First-principles data

Calculations on carborundum [#173] with DFT-HSE06 yield a net spin moment of 0.00 μ_B/atom.

With DFT-r2SCAN, we obtain for BaRuO3 [P321] an atomic volume of 14.7 A^3/atom. In experiments on BaRuO3 (R-3m), the volume is 13.78 Å³/atom (diffraction).

Calculations on intermetallic Zr10Ga4Sn3 [#157] with DFT-r2SCAN yield an atomic volume of 21.2 A^3/atom.

With DFT-r2SCAN, we obtain for the niobium vanadium telluride Nb2VTe4 [#12] a mass per unit volume of 7.26 g/cc, a decomposition energy (negative if stable) of 9 meV/atom, a cohesion energy of 4.38 eV per atom and a N(E_F) of 0.43 per eV per atom.

With DFT-r2SCAN, we obtain for the calcium hafnium nitride CaHf2N2 [#156] a mass per unit volume of 9.26 g/cc, a cohesion energy of 6.28 eV per atom and a N(E_F) of 0.152 per eV per atom.

With DFT-r2SCAN, we obtain for a neutral Fe vacancy in intermetallic Fe6GaAl [#65] a vacancy-induced change in total magnetic moment of -1.65 μ_B.

With DFT-r2SCAN, we obtain for B2 Br1 Co4 La3 Si2 [#119] an atomic volume of 18.0 A^3/atom.

With DFT-r2SCAN, we obtain for Ti2MnCo3 [R-3m] an atomic volume of 12.9 A^3/atom.

With DFT-r2SCAN, we obtain for Ti25Mo5N29 [P4/m] a B_0 of 302 GPa.

Calculations on La2 N1 S1 [#194] with DFT-r2SCAN yield an atomic volume of 22.1 A^3/atom.

Calculations on the Ge1 Hf1 Si1(010) surface [#63] with DFT-r2SCAN yield an electron work function of 4.23 eV.

With r²SCAN+rVV10, we obtain for the cesium magnesium hydride Cs2Mg15H32 [#12] a ΔH_f of -0.27 eV per atom.

Calculations on the antimony tritelluride(0001) surface [#165] with r²SCAN+rVV10 yield an ionization potential of 4.98 eV.

With DFT-r2SCAN, we obtain for a (10-17)-oriented surface of tantalum carbide Ta3C [#166] a surface energy γ of 2.87 J/m².

With DFT-r2SCAN, we obtain for AgNpO4 [Cmmm] a G-modulus of 23 GPa and an elastic modulus of 62 GPa.

With DD-r²SCANH with spin-orbit coupling, we obtain for Al2SbO5F [Pnma] a computed energy band gap of 6.33 eV.